Simulation summary

Task: estimate the r2SCAN result for CoRh (P4/mmm).
Answer: largest atomic moment 2.25 μB, magnetisation 1.39 T, size of the spin polarisation at Fermi level 54 % and lead of parallel spins over the best other order 43.3 meV per magnetic atom

Task: estimate the r2SCAN result for EuMgRuH₆ (F4̄3m).
Answer: largest atomic moment 6.64 μB, magnetisation 0.92 T and lead of parallel spins over the best other order 4 meV per magnetic atom

Task: estimate the r2SCAN result for Co4InSe4 (Cmmm).
Answer: largest atomic moment 2.07 μB, magnetisation 0.00 T, size of the spin polarisation at Fermi level 0.0 % and lead of parallel spins over the best other order -28 meV per magnetic atom

Q: What does r2SCAN give for CaThMo2O6 (Pmn21)?
A: The largest atomic moment is 1.46 μB, the magnetisation is 0.00 T and the lead of parallel spins over the best other order is -184 meV per magnetic atom.

Task: estimate the r2SCAN result for Y₁₂Co₆Pb (Im3̄).
Answer: largest atomic moment 0.96 μB, magnetisation 0.01 T, size of the spin polarisation at Fermi level 3 % and lead of parallel spins over the best other order 23 meV per magnetic atom

Q: What does r2SCAN give for La2Mn2O3Se2 (I4/mmm)?
A: The largest atomic moment is 3.92 μB, the magnetisation is 0.00 T and the lead of parallel spins over the best other order is -172 meV per magnetic atom.
In experiments on it, the ordered moment is 4.5 μB (tetragonal layered, for Mn, neutron powder diffraction).

Task: estimate the r2SCAN+rVV10 result for gadolinium oxytelluride (I4/mmm).
Answer: largest atomic moment 6.85 μB, magnetisation 0.00 T and lead of parallel spins over the best other order -6 meV per magnetic atom

Q: What does r2SCAN+rVV10 give for Li₃MnAgBi₂ (I2₁2₁2₁)?
A: The largest atomic moment is 4.22 μB, the magnetisation is 0.00 T and the lead of parallel spins over the best other order is -94 meV per magnetic atom.

Task: estimate the r2SCAN+U result for AlMoO4 (P-1).
Answer: largest atomic moment 0.50 μB, magnetisation 0.00 T and lead of parallel spins over the best other order -6 meV per magnetic atom

Task: estimate the r2SCAN result for Zn₂Ni₃Co₂Se₇ (C2).
Answer: largest atomic moment 2.16 μB, magnetisation 0.00 T and lead of parallel spins over the best other order -139.4 meV per magnetic atom

Task: estimate the r2SCAN+U result for Sr₂Mn₂O₅ (Cmcm).
Answer: largest atomic moment 2.95 μB, magnetisation 0.00 T and lead of parallel spins over the best other order -268 meV per magnetic atom
When Sr2Mn2O5 (Pbam) is measured, the ordered moment is 3.44 μB (for Mn, at 20 K, by neutron diffraction, on a powder).

Task: estimate the r2SCAN+U result for AcBiFe2O6 (Imm2).
Answer: largest atomic moment 3.87 μB, magnetisation 0.00 T and lead of parallel spins over the best other order -252 meV per magnetic atom

Q: What does r2SCAN give for MnCoPtGe (F4̄3m)?
A: The largest atomic moment is 3.84 μB, the magnetisation is 1.27 T, the size of the spin polarisation at Fermi level is 100 % and the lead of parallel spins over the best other order is 161.7 meV per magnetic atom.

Q: What does r2SCAN+U give for TiVO4 (Pmc21)?
A: The largest atomic moment is 0.72 μB, the magnetisation is 0.00 T and the lead of parallel spins over the best other order is -4 meV per magnetic atom.

Task: estimate the r2SCAN+U result for Ag₃Co₂F₇ (Cm).
Answer: largest atomic moment 2.61 μB, magnetisation 0.00 T and lead of parallel spins over the best other order -4 meV per magnetic atom

Task: estimate the r2SCAN+rVV10 result for TlCuMn₂Te₃ (Cmme).
Answer: largest atomic moment 4.15 μB, magnetisation 0.00 T and lead of parallel spins over the best other order -173 meV per magnetic atom

Q: What does r2SCAN give for CeNi₂Cu₂Al (Cmmm) (remark: the magnetic order is undecided)?
A: The largest atomic moment is 0.69 μB, the magnetisation is 0.00 T, the size of the spin polarisation at Fermi level is 0.0 % and the lead of parallel spins over the best other order is -4 meV per magnetic atom.

Task: estimate the r2SCAN+rVV10 result for Cs₂CuFe(CN)₆ (Fm3̄m).
Answer: largest atomic moment 0.75 μB, magnetisation 0.04 T, size of the spin polarisation at Fermi level 100 % and lead of parallel spins over the best other order 2 meV per magnetic atom

Task: estimate the r2SCAN+U result for MnFeP₂O₇ (P1).
Answer: largest atomic moment 4.22 μB, magnetisation 0.00 T and lead of parallel spins over the best other order -2 meV per magnetic atom

Q: What does r2SCAN+U give for LiTiSi₂O₆ clinopyroxene (C2/c)?
A: The largest atomic moment is 0.70 μB, the magnetisation is 0.00 T and the lead of parallel spins over the best other order is -270.1 meV per magnetic atom.

Q: What does r2SCAN+U give for NiVO(PO₄) (C2/c)?
A: The largest atomic moment is 1.72 μB, the magnetisation is 0.53 T and the lead of parallel spins over the best other order is 3.2 meV per magnetic atom.

Task: estimate the PBE result for GdPtSn (P-62m).
Answer: largest atomic moment 6.96 μB, magnetisation 0.00 T, size of the spin polarisation at Fermi level 0.0 % and lead of parallel spins over the best other order -4 meV per magnetic atom

Q: What does r2SCAN+U give for ferric arsenate (Pc)?
A: The largest atomic moment is 3.84 μB, the magnetisation is 0.00 T and the lead of parallel spins over the best other order is -11 meV per magnetic atom.
When FeAsO4 (P21/c) is measured, the ordered moment is 4.01 μB (for Fe, 4.2 K, time-of-flight neutron powder diffraction).

Task: estimate the r2SCAN result for CdVBr₄ (P2/m).
Answer: largest atomic moment 2.57 μB, magnetisation 0.00 T and lead of parallel spins over the best other order -4 meV per magnetic atom

Q: What does r2SCAN give for Eu2HfO4 (Cmce)?
A: The largest atomic moment is 6.65 μB, the magnetisation is 1.56 T and the lead of parallel spins over the best other order is 3 meV per magnetic atom.

Task: estimate the r2SCAN+U+rVV10 result for TlVCl₃ (P6₃/mmc).
Answer: largest atomic moment 2.42 μB, magnetisation 0.00 T and lead of parallel spins over the best other order -128 meV per magnetic atom

Task: estimate the r2SCAN result for Na₄Al₃Si₃O₁₂(O₂) (C2) (remark: the magnetic order is undecided).
Answer: largest atomic moment 0.32 μB and magnetisation 0.03 T

Task: estimate the PBE+U result for Sr₂La₂Fe₄O₁₁ (Amm2).
Answer: largest atomic moment 3.76 μB, magnetisation 0.00 T and lead of parallel spins over the best other order -325 meV per magnetic atom

Q: What does PBE give for LuFeH3 (Cmcm)?
A: The largest atomic moment is 0.67 μB, the magnetisation is 0.00 T, the size of the spin polarisation at Fermi level is 0.0 % and the lead of parallel spins over the best other order is -3 meV per magnetic atom.

Q: What does r2SCAN+U give for CoMn₂F₆ (C2/c)?
A: The largest atomic moment is 4.38 μB, the magnetisation is 0.82 T and the lead of parallel spins over the best other order is -12.5 meV per magnetic atom.

Q: What does PBE give for CsMnCrF6 (Imma)?
A: The largest atomic moment is 4.09 μB, the magnetisation is 0.00 T and the lead of parallel spins over the best other order is -9 meV per magnetic atom.

Q: What does r2SCAN+rVV10 give for Mn₂NiBe (P4mm) (remark: the magnetic order is undecided)?
A: The largest atomic moment is 3.52 μB, the magnetisation is 0.25 T and the size of the spin polarisation at Fermi level is 28 %.